Computed values

## tetragonal ScAg$_2$In$_4$ (P4/mmm)
DFT-r2SCAN results
hyperbolic bandwidth: 0.00 eV
C*$_{ab}$: 1
lightness L*: 82
a* (+ red, − green): 1
CIE b*: 1
lowest principal plasma energy: 4.73 eV

## tetragonal LaIr$_2$Zn$_2$ (I4/mmm)
DFT-r2SCAN results
crystal density: 11.46 g/cc
E$_{hull}$ (compound itself excluded from the hull): 78 meV per atom
cohesion energy: 4.74 eV/atom
total density of states (TDOS) at E$_F$: 0.52 per eV per atom

## trigonal Pb$_2$Bi$_2$Te$_4$S (P-3m1)
strained cells' stresses (r2SCAN+rVV10) results
P-wave modulus M as provided to AMSET: 63 GPa

## tetragonal terbium orthoarsenate (310) (I4$_1$/amd)
DFT-r2SCAN results
specific surface energy: 0.90 J/m^2

## hexagonal Sc$_2$Ni$_{12}$P$_7$ (P-6)
DFT-r2SCAN results
mean atomic volume: 11.7 Å³ per atom
observed: volume = 12.20 Å³/atom (295 K, diffraction)

## Zr3AlC (P4/mbm)
DFT-r2SCAN results
calculated band gap E$_g$: 0.00 eV

## tetragonal Nb$_2$CuSi$_2$ (P4/mbm), spin-orbit: if heavy
r2SCAN with the coupling to phonons results
Sommerfeld coefficient γ (r2SCAN, SOC-corrected where applicable): 19.24 mJ/(mol K²)

## Pt3Ag5 (R-3m)
DFT-r2SCAN results
shear modulus of elasticity: 47 GPa
E-modulus: 128 GPa

## MgZnS2 (I-42d), temperature: 300
r2SCAN+rVV10 results
c-axis lattice thermal conductivity at room temperature from the Boltzmann transport equation with r2SCAN: 15.27 W m⁻¹ K⁻¹

## hexagonal Sc$_3$FeAl$_3$Ge$_2$ (P-62m)
DFT-r2SCAN results
calculated band gap E$_g$: 0.00 eV

## rhombohedral GeSiTe$_3$ (R-3)
DFT-HSE06 results
magnetic moment: 0.00 μB per atom

## orthorhombic Au$_2$GeO$_3$ (P2$_1$2$_1$2$_1$)
DFT-HSE06 results
ΔH$_f$: -0.64 eV/atom